| Crystal | Space group | System | Functional | Calculated bandgap energy [eV] | observed |
|---|---|---|---|---|---|
| KCoMnAs$_2$ (100) | I$\bar{4}$m2 | 7.6 Å film | PW91 | 0.00 | - |
| TaVO$_5$ (001) | P2$_1$/m | 12.4 Å film | HSE | 1.89 | - |
| dirubidium oxide (10$\bar{1}$1) | R$\bar{3}$m | 7.3 Å film | GGA-PBEsol | 0.44 | - |
| ilmenite-type magnesium metagermanate | - | - | PBE0 | 6.14 | MgGeO3 (Pbca): optical gap = 5.68 eV (polycrystal, 295 K, diffuse reflectance) |
| ordered Ba$_{0.5}$Ca$_{0.5}$Si$_2$ (110) | C222$_1$ | 13.0 Å film | GGA-PBEsol | 0.00 | - |
| CrPt3Se8 | P2/m | sheet, 2 layers | HSE | 0.00 | - |
| sodium orthothiostannate | P$\bar{4}$2$_1$c | - | HSE06@PBE | 3.15 | Na4SnS4 (tetragonal, second modification): band gap = 3.25 eV |
| B1 yttrium mononitride | - | - | HSE | 1.11 | band gap = 1.5 eV |
| BaSr3F4I4 | - | sheet | GGA-PBEsol | 4.38 | - |
| ordered W$_{0.5}$Mo$_{0.5}$SeTe | Cm | two-dimensional (2D) nanosheet, 2 layers | r²SCAN | 1.13 | - |
| rock-salt TiC | Fm-3m | - | PW91 | 0.00 | - |
| PbMg$_2$Br$_6$ | Cm | - | PBE+D3(BJ) | 2.72 | - |